Simulation summary

CdTe, (110) film, about 12 Å thick; PBEsol+D3(BJ); theoretical smallest direct gap 1.233 eV
CoP₂ (010) surface in P2₁/c, slab thickness = 11.1 Å; B3LYP (remark: doubtful: the step to a band edge, which was taken from another method's bands, may not hold here); theoretical smallest direct gap 1.238 eV; vs observed: bulk CoP2 (P21/c): band gap = 0.34 eV (powder, temperature dependence of resistivity)
InGaO3 in R3c, (11-20) surface, 10.5 Å film; HSE06@PBE; theoretical smallest direct gap 2.941 eV; vs observed: bulk InGaO3 (β-Ga2O3 type, C2/m): band gap = 3.3 eV (approximate)
2H-SnS2 in P-3m1, sheet, 1 layer; LDA; theoretical smallest direct gap 1.758 eV; vs observed: bulk SnS2 (CdI2 type, P-3m1): smallest direct gap = 2.88 eV (single crystal, forbidden direct transitions, optical absorption)
SnSiGe in Cm, (010) surface, 6.3 Å film, hydrogen-capped; PBE; theoretical smallest direct gap 1.515 eV
CdMgTe₂ (112̄0) surface in P3m1, slab thickness = 4.6 Å; PBE; theoretical smallest direct gap 2.534 eV
Ga₃P₂As (112̄0) surface in P3m1, slab thickness = 5.8 Å; PBEsol; theoretical smallest direct gap 0.558 eV
Sn₂SbBr (112̄0) surface in P6̄m2, slab thickness = 4.3 Å; HSE06; theoretical smallest direct gap 0.746 eV
rutile HfO₂ (001) surface in P4₂/mnm, slab thickness = 4.8 Å; HSE06@PBE; theoretical smallest direct gap 4.116 eV; vs observed: bulk HfO2 (monoclinic, P21/c): smallest direct gap = 5.61 eV (powder, 300 K, diffuse reflectance)
As₂Te₃ in C2/m; HSE06; theoretical smallest direct gap 0.788 eV; vs observed: band gap = 1.0 eV (monoclinic, 0 K)
rock salt MgO (001) surface, slab thickness = 12.6 Å; HSEsol; theoretical smallest direct gap 5.084 eV; vs observed: bulk MgO (Fm-3m): band gap = 7.77 eV
β-SiC (110) surface, 9.3 Å thick hydrogen-passivated film; MS2; theoretical smallest direct gap 2.365 eV; vs observed: bulk SiC (3C, F-43m): smallest direct gap = 6.0 eV (298 K)
SrPbZrTiO6 in I-4; HSE06; theoretical smallest direct gap 3.931 eV
wurtzite ZnO (101̄0) surface in P6₃mc, slab thickness = 5.6 Å; HSE06@PBE; theoretical smallest direct gap 2.999 eV; vs observed: bulk ZnO (adamantine, P63mc): band gap = 3.3 eV (300 K)
cubic SrF2 in Fm-3m; PBE; theoretical smallest direct gap 6.865 eV
Cd₂Zn₂Se₃Te (010) surface in Cm, slab thickness = 8.4 Å; PBEsol; theoretical smallest direct gap 1.589 eV